DFT results

Compound	Space group	System	Theory	Remark	Result	lab value
Bi2 O2 Se1	I4/mmm	-	HSE06, corrected for spin-orbit coupling	-	calculated E<sub>g</sub> 0.87 eV	-
Ba3 Bi2 O9 Te1	P-3c1	-	DFT (r2SCAN)	-	formation energy -2.11 eV atom⁻¹	-
SmAlO3	Pnma	-	revPBE	-	C33 346 GPa; C44 128 GPa; C66 139 GPa	-
YAG (Y3Al5O12)	Ia-3d	-	HSE06+D3	-	calculated E<sub>g</sub> 6.31 eV	band gap = 6.6 eV (garnet)
zinc blende GaAs	F-43m	-	OFR2	-	compression modulus 74 GPa	bulk modulus = 74.8 GPa
CdCl2-type NiCl<sub>2</sub>	-	-	DFT-PBE	-	cell parameter a 3.495 angstrom; cell parameter along the c axis 20.061 angstrom	a = 3.47 Å
rhombohedral SbI<sub>3</sub>	-	r2SCAN+rVV10 optimized structure	an optimally tuned hybrid with spin-orbit coupling	-	calculated E<sub>g</sub> 2.53 eV	band gap = 2.1 eV (single crystal, 295 K, optical absorption)
Na1 O10 Te4 Y1	P4<sub>2</sub>/nbc	-	r2SCAN0	-	formation energy -1.66 eV atom⁻¹	-
Cu1 La1 O1 Se1	P4/nmm	-	HSE06+D3	-	calculated E<sub>g</sub> 2.66 eV	band gap = 2.8 eV (direct)
delta-Y<sub>2</sub>S<sub>3</sub>	-	-	DFT (r2SCAN)	-	calculated E<sub>g</sub> 1.87 eV	band gap = 2.58 eV (monoclinic)
tolbachite (CuCl2)	C2/m	-	DFT-PBEsol	-	cell parameter a 6.932 angstrom; b-axis lattice constant 3.258 angstrom; cell parameter along the c axis 6.997 angstrom; lattice parameter β 122.20 degrees	a = 6.904, b = 3.3, c = 6.824 Å (298 K, powder X-ray diffraction, on the paper's own axes)
Ca2 Cu1 O3	Immm	-	vdW-DF2	-	C33 225 GPa; C44 98.0 GPa; C66 30.1 GPa	-
Bi1 I1 Te1	P3m1	-	DFT-PBEsol	-	volume 37.3 Å^3/atom	-
siderite (FeCO<sub>3</sub>)	-	-	revPBE+D3	D3 may have made this false	site-resolved spin magnetic moment of Fe 3.37 μB	ordered moment = 5 μB (calcite type, for Fe, neutron diffraction)
B20 OsSi	-	-	optB88-vdW	-	calculated E<sub>g</sub> 0.47 eV	band gap = 0.34 eV (cubic)
Cs1 Ge1 Se4 Sm1	P2<sub>1</sub>2<sub>1</sub>2<sub>1</sub>	-	DFT (r2SCAN)	-	b-axis lattice constant 7.145 angstrom; cell parameter along the c axis 18.551 angstrom	a = 6.707, b = 7.067, c = 18.334 Å (298 K, diffraction, on the paper's own axes)
rock-salt NaCl	Fm-3m	-	DFT (r2SCAN)	-	cell parameter a 5.606 angstrom	a = 5.64 Å (cubic)
Ba3 Cs2 O14 P4	P2<sub>1</sub>2<sub>1</sub>2<sub>1</sub>	-	r2SCANh	-	formation energy -2.87 eV atom⁻¹	-
fluorite-type LaH<sub>2</sub>	Fm-3m	-	PBE+D3	-	net magnetic moment μ 0.00 μB per atom	-
Cr2 Se4 Zn1	Fd-3m	-	optB88-vdW	-	site-resolved spin magnetic moment of Cr 2.84 μB	ordered moment = 3 μB (for Cr, 4.2 K)
Na2CdGe2S6	Cc	on the r2SCAN structure	HISS	-	calculated minimum direct band gap 3.96 eV	-
A15 Nb<sub>3</sub>Sn	-	-	BEEF-vdW	-	compression modulus 163 GPa	bulk modulus = 160 GPa (300 K)
famatinite-type Cu<sub>3</sub>SbSe<sub>4</sub>	-	-	HSEsol	-	formation energy -0.28 eV atom⁻¹	formation enthalpy = -178 kJ/mol, or -0.231 eV per atom (at 298 K, by electromotive force measurements)
K1 Nb3 O8	Cmcm	r2SCAN-optimized structure	evGW0	-	calculated minimum direct band gap 5.10 eV	-